DFT results

With DFT-PBE, we obtain for CaGa5 in F-43m, No. 216 a length of lattice vector a of 7.908 Å, a crystal density of 5.221 g cm⁻³ and an average nearest-neighbour interatomic distance of 2.947 Å. With PBE+D3(BJ), we obtain for SrBiO2Br in Cmcm a calculated E_gap of 3.20 eV. With DFT-PBE, we obtain for Cd3SeTe2 in P-3m1 (at 4.5 GPa) an atomic volume of 25.3 Å^3/atom. Calculations on RhCo2 in C2/m, No. 12 with WC yield a net spin moment of 1.34 μB per atom. With DFT-PBEsol, we obtain for FeCo2NiSi8 in P4/mmm, No. 123 (at 4 GPa) an atomic volume of 12.4 Å^3/atom. With DFT-PBE, we obtain for Ge7C in P3m1 (+4.5% shear strain between [0001] and [1-100]) (remark: doubtful) a DOS within ~0.4 eV of EF of 0.122 states/eV per atom. Calculations on TiVSi in R3m, No. 160 with rev-vdW-DF2 yield a DOS within ~0.4 eV of EF of 0.957 states/eV per atom. With DFT-PBE, we obtain for InGaAlN3 in P3m1 a lowest zone-center optical phonon frequency (negative if imaginary) of 114.8 cm-1, a mean high-frequency relative permittivity of 7.963 and an orientationally averaged refractive index in the long-wavelength limit of 2.822. Calculations on Nb3AsP2 in Cm with DFT-PBE yield an atomic volume of 16.5 Å^3/atom. With SevenNet-0 (machine-learned potential), we obtain for Ni2AlAs in Pmc21, No. 26 (+2% biaxial strain in the (100) plane) an atomic volume of 13.5 Å^3/atom. Calculations on rocksalt ZrN in Fm-3m, No. 225 with DFT-PBEsol yield a DOS within ~0.2 eV of EF of 0.329 states/eV per atom, an avg. Fermi velocity vF of 10.30 10⁵ m/s, an isotropic shear modulus μ (Hill approximation) of 159.6 GPa, a Young's modulus (Voigt–Reuss–Hill average) of 400.0 GPa, an elastic constant C12 of 110.5 GPa and an elastic constant C44 of 121.0 GPa. Measurements on it find a shear modulus of 157 GPa (cubic rocksalt), a Young's modulus of 510 GPa (fcc), a C12 of 88 GPa (295 K, neutron scattering) and a C44 of 138 GPa (rock salt). With DFT (LDA), we obtain for PtSSe in P21/m, No. 11 (on the lattice of HfSSe) a calculated smallest direct gap of 0.891 eV.